## paraelectric lithium niobate, -1.5% biaxial strain in the (11-20) plane
DFT-PBEsol results
cell volume per atom: 10.4 Å³/atom
experimental value: unstrained LiNbO3 (R-3c): volume = 10.29 Å³/atom (diffraction)

## TiW3 (space group Ama2)
optB88-vdW results
cell volume per atom: 16.3 Å³/atom

## Au4C3 (space group R-3m), at 7.5 GPa
PET-OMat-S (machine-learned potential) results
cell volume per atom: 13.9 Å³/atom

## Sm2NiRuO6 (space group P21/c)
PBE+U results
cell volume per atom: 12.0 Å³/atom

## zinc-blende InP (space group F-43m), +1% uniaxial strain along [111]
Vashishta (force field) results
cell volume per atom: 25.4 Å³/atom
experimental value: unstrained InP (F-43m): volume = 25.27 Å³/atom (diffraction)

## Ga2ScN3 (space group P63mc), +0.8% uniaxial strain along [11-20]
DFT-PBE results
cell volume per atom: 12.8 Å³/atom

## smithsonite (zinc carbonate) (space group R-3c)
RPBE+U results
cell volume per atom: 9.7 Å³/atom
experimental value: volume = 9.39 Å³/atom (diffraction)

## CeLaCo2Si2 (space group P4mm), -1% biaxial strain in the (001) plane
DFT-PBEsol results
cell volume per atom: 18.1 Å³/atom

## GaGeSbTe4 (space group I-4m2)
DFT-r2SCAN results
cell volume per atom: 29.5 Å³/atom

## cubic perovskite cesium calcium bromide, at 3 GPa
DFT-r2SCAN results
cell volume per atom: 33.6 Å³/atom

## PbCaFeTaO6 (space group F-43m)
DFT-PBE results
remark: doubtful
cell volume per atom: 12.0 Å³/atom

## SrBiNO2 (space group I4/mcm), at 2.5 GPa
DFT-PBE results
cell volume per atom: 15.6 Å³/atom